Simulation summary

At the r²SCANh level, rhombohedral sodium bismuth sulfide (NaBiS2) [R3m] (R3m order with 40% unlike pairs) shows a theoretical electronic band gap of 2.08 eV. When NaBiS2 (alloy, Fm-3m) is measured, the band gap is 1.4 eV (nanostructure, optical absorption). According to GFN1-xTB (tight binding), orthorhombic niobium tungsten molybdenum selenide (Nb2WMoSe8) [Pmm2] (+2.25% uniaxial strain along [100]) (remark: doubtful: it relaxed to a cell whose proportions differ from the given one's by over 8%) has a theoretical electronic band gap of 0.00 eV. According to PBE0, rhombohedral Zn4S3Te [R3m] has a theoretical electronic band gap of 1.84 eV. According to ωB97X, Kr [P63/mmc] (+1% uniaxial strain along [1-100]) has a theoretical electronic band gap of 12.91 eV. As measured, unstrained Kr (solid, Fm-3m) has a band gap of 11.6 eV (single crystal). At the PBE0 level, SC16 gallium(III) arsenide shows a theoretical electronic band gap of 0.70 eV. In experiments on GaAs (phase not stated), the band gap is 1.43 eV (low-temperature grown). At the optPBE-vdW level, PtLi5 [C2/m] shows a theoretical electronic band gap of 0.00 eV. According to HISS, rhombohedral calcium nickel silicide (CaNiSi2) [R-3m] has a theoretical electronic band gap of 0.00 eV. At the r2SCAN meta-GGA level, tetragonal intermetallic Ti5Mo4Ru [P4/mmm] shows a theoretical electronic band gap of 0.00 eV. According to rVV10, C23H25NO4 [P-1] (remark: doubtful: the cell isn't fully relaxed) has a theoretical electronic band gap of 1.81 eV. According to r2SCAN meta-GGA, orthorhombic intermetallic Zr2TiV6Mn3 [Immm] (+0.5% uniaxial strain along [001]) has a theoretical electronic band gap of 0.00 eV. According to r2SCAN meta-GGA, Zr5RuFe4 [P4/mmm] (on the lattice of Ti5RuFe4) has a theoretical electronic band gap of 0.00 eV. At the SOGGA11-X level, monoclinic C10H5F5Fe [P21/m] (at 1 GPa) shows a theoretical electronic band gap of 7.05 eV. According to SG4, TaNb3B4 [Pm-3m] (-0.8% uniaxial strain along [110]) has a theoretical electronic band gap of 0.00 eV. According to r²SCAN+rVV10, Ba2Pd6GaAs [R-3m] (-0.5% uniaxial strain along [0001]) has a theoretical electronic band gap of 0.00 eV. According to SCAN, hexagonal calcium mercury germanide (CaHgGe) [P63/mmc] has a theoretical electronic band gap of 0.00 eV. At the HSE06 hybrid DFT level, orthorhombic magnesium cadmium telluride (MgCdTe2) [Amm2] shows a theoretical electronic band gap of 2.18 eV. According to DFT-LDA, Sc4NiPd2Zn [R-3m] has a theoretical electronic band gap of 0.00 eV. At the SCAN+rVV10 level, orthorhombic zirconium niobium carbide (ZrNb2C2) [Immm] shows a theoretical electronic band gap of 0.00 eV. At the DFT-LDA level, tetragonal niobium telluride (Nb3Te2) [I4/mmm] (+1.5% uniaxial strain along [110], other dimensions held) shows a theoretical electronic band gap of 0.00 eV. According to optB88-vdW, orthorhombic tantalum silicide (TaSi) [Cmmm] has a theoretical electronic band gap of 0.00 eV. According to r²SCAN+D3(BJ), TaW3S5Se3 [Cm] has a theoretical electronic band gap of 0.00 eV. According to PBE0, cubic Cs2NaSbF6 [Fm-3m] has a theoretical electronic band gap of 6.22 eV. According to r2SCAN meta-GGA, monoclinic Ag4SiGeS6 [Cm] (at 8 GPa) has a theoretical electronic band gap of 1.35 eV. At the BEEF-vdW level, Ga3AlBSb5 [R3m] shows a theoretical electronic band gap of 0.00 eV. At the DFT (PBEsol) level, orthorhombic HgZnSeTe [Pmn21] (-0.5% uniaxial strain along [100]) shows a theoretical electronic band gap of 0.00 eV. At the rev-vdW-DF2 level, monoclinic W2SeTe3 [Pm] (+0.75% biaxial strain in the (001) plane) shows a theoretical electronic band gap of 0.00 eV. According to DFT-LDA, hexagonal niobium monosulfide (NbS) [P-6m2] (-2% biaxial strain in the (10-10) plane) has a theoretical electronic band gap of 0.00 eV. At the DFT-LDA level, CoIrAgCu [Pmm2] shows a theoretical electronic band gap of 0.00 eV. At the HSE06 hybrid DFT level, cubic intermetallic Zr6AgAu [Pm-3] (on the lattice of Ti6AgAu) shows a theoretical electronic band gap of 0.00 eV. At the GW (G0W0 from r²SCAN) level, rhombohedral Ge3Si3N8 [R3] (+1.5% biaxial strain in the (0001) plane) shows a theoretical electronic band gap of 4.56 eV. According to HSE06 hybrid DFT, monoclinic nickel(II) tungstate (NiWO4) [P2/c] (at 8 GPa) has a theoretical electronic band gap of 3.17 eV. In the lab, NiWO4 (monoclinic wolframite, P2/c) at ambient pressure shows a band gap of 3.0 eV (powder, 300 K, optical absorption). According to rSCAN, Mn2AlGaN [P4/mmm] has a theoretical electronic band gap of 0.00 eV.